Simulation summary

crystal	space group	experiment	theory	volume [Å³/atom]
LuMo₅ReS₆Se₂	P1, no. 1	-	r²SCAN	19.1
AlLa₂O₆Sc	P2₁/c, no. 14	-	r²SCAN	12.1
L12 MnPt₃	-	volume = 14.83 Å³/atom (diffraction)	r²SCAN	14.9
Fe₅O₆	P2₁, no. 4	-	r2SCAN+U	10.2
BBaC₇	Amm2, no. 38	-	r²SCAN	13.1
LiNiGe	P4/nmm	-	GGA-PBEsol	14.8
B₂C₃Y	Cmmm, no. 65	-	r²SCAN	10.2
MnCrVO6	P-1	-	r2SCAN+U	11.3
PbPtS	P2₁3, no. 198	-	r2SCAN+rVV10	20.2
TlCu3In6SiTe13	P1	-	r2SCAN+rVV10	32.9
CaAg2	Imma	volume = 23.05 Å³/atom (diffraction)	r2SCAN+rVV10	22.6
sodium metaphosphate	P2₁/c, no. 14	NaPO3 (Pnma): volume = 13.46 Å³/atom (diffraction)	r²SCAN	13.4
AsNiY	P6₃/mmc, no. 194	-	GGA-PBEsol	17.6
TaOBr2	C2/m	-	vdW-DF-cx	22.5
AgP₃Si₂	Imm2, no. 44	-	r2SCAN+rVV10	19.2
ordered Ge₁.₅Si₀.₅Te₃	P1, no. 1	-	r2SCAN+rVV10	33.9